HSE06 predicts that Ba₂CaBiO₆ (R3̄) has a D(E) averaged from about 0.4 eV below to about 0.4 eV above E_F of 0.718 states/eV per atom.
PBEsol predicts that the (110) surface of AuCu2Zn (Pmmm) (8.7 Å film) has an electron work function of 4.96 eV.
r2SCAN+D3(BJ) predicts that a freestanding sheet of 1T-hafnium diselenide (4 layers) has a nearest-neighbor distance averaged over all atoms of 2.663 Å, a vertical distance between the top and bottom atoms of 21.73 Å and an avg. interlayer spacing of 6.207 Å.
r2SCAN predicts that the (112̄0) facet of Co₃Al (P6̄m2) (7.7 Å film) (remark: doubtful: it includes the strain energy of another functional's geometry) has a surface energy per unit area of 2.06 J m⁻².
SevenNet-0 (machine-learned potential) gives Cs₄IrS₂O₂ (P1̄) a volume of 31.5 Å3/atom.
r2SCAN gives Hf₂CoCu₃Al₂ (P3m1) a length of lattice vector a of 4.132 Å and a lattice parameter c of 7.978 Å.
PBEsol gives D019 Fe₃Ge a D(E) averaged from about 0.2 eV below to about 0.2 eV above E_F of 0.715 states/eV per atom, a degree of spin polarisation around E_F of -26.52 % and a maximum site-projected spin moment of 2.122 μB. In the lab, it shows an ordered moment of 2 μB (hexagonal kagome, Mn3Sn type, for Fe).
PBEsol gives MgIn₂Se₂Te₂ (C2) a bulk modulus of 27 GPa.
HSE06 gives Se substituting for S (3-fold site) in Mo4GaS8 (F-43m) (3.12% Se) a total magnetization of the cell of 3.999 μB and a maximum site-projected spin moment of 0.262 μB.
r2SCAN predicts that the (101̄0) facet of CrPdAs (P6̄2m) (5.6 Å film) has a surface energy per unit area of 1.05 J m⁻².
LDA predicts that Sc₅NO₅ (C2/m) has a D(E) averaged from about 0.4 eV below to about 0.4 eV above E_F of 0.241 states/eV per atom.
SG4 gives the (001) surface of IrPTe (P213) (6.0 Å film) an E_vac − E_VBM of 4.82 eV.
r2SCAN gives neutral hydrogen in an interstitial position in Pt₃Cu₂Al₃ (P4mm) (32-atom cell) a largest displacement of a host atom of 0.115 Å.
BEEF-vdW gives the (11-20) surface of Hf2ZrNbN3 (R3m) (4.8 Å film) a D(E) averaged from about 0.2 eV below to about 0.2 eV above E_F of 0.706 states/eV per atom.
HSE06 gives a manganese atom occupying a copper lattice site in stannite-type Cu₂CdSnTe₄ (6.25% Mn) a calculated largest eigenvalue gap in the neighborhood of the Fermi level of 0.502 eV, a total magnetization of the cell of 5.998 μB and a maximum site-projected spin moment of 4.450 μB.
r2SCAN+rVV10 gives the (100) facet of HfTiNiSi₂ (I4̄m2) (5.7 Å film) a surface energy per unit area of 1.97 J m⁻².
PBEsol predicts that BiTeO3I (P21/c) (remark: doubtful: it includes the strain energy of another functional's geometry) has an E_f of -0.99 eV/atom.
HSE06 gives the (100) facet of SnSeTe (C2/m) (11.6 Å film) (remark: doubtful: the cell's symmetry or starting geometry may have kept it from a lower structure) a D(E) averaged from about 0.2 eV below to about 0.2 eV above E_F of 0.361 states/eV per atom.
PBEsol gives a tellurium atom occupying a sulfur lattice site (3-fold site) in LaCuS₂ (P2₁/c) (1 in 16) a substitution energy of 1.12 eV.
HSE06 gives PdIr₂Si₂ (C2/m) a volume of 14.3 Å3/atom.
r2SCAN gives Y2TaPt4Ge3 (C222) a length of lattice vector a of 5.838 Å, a b of 5.907 Å and a lattice parameter c of 10.85 Å.
LDA gives the (100) facet of BaSr₂Pd₂ (Cmc2₁) (8.9 Å film) (remark: doubtful: it includes the strain energy of another functional's geometry) a surface energy per unit area of 0.85 J m⁻².
r2SCAN predicts that CPb3 (Pmmn) has a length of lattice vector a of 3.658 Å, a b of 8.412 Å, a lattice parameter c of 7.549 Å, a theoretical density of 9.058 g/cm^3, a nearest-neighbor distance averaged over all atoms of 2.289 Å and an average nearest-neighbor distance for lead atoms of 2.292 Å.
r2SCAN predicts that an yttrium atom occupying a lanthanum lattice site in La₃HfSb₅ (P6₃/mcm) (1 in 12) has a substitution energy of 0.67 eV.